formula	space group	case	measured	functional	calculated direct gap Eg,dir [eV]
Ga₂SeS	P3m1, No. 156	-4.5% biaxial strain in (0001), no Poisson relaxation	-	HSE06@PBE	2.916
γ-aluminum hydride	-	+1% [100] uniaxial strain	unstrained AlH3 (R-3c): optical gap 3.72 eV (powder, UV-vis diffuse reflectance absorption edge)	RPBE	3.454
ZnMg₂O₃	P3m1, No. 156	(0001)-plane biaxial strain: -0.8%	-	mBJ	3.784
AlInSb₂	P3m1, No. 156	-	-	HSE06@PBE	0.951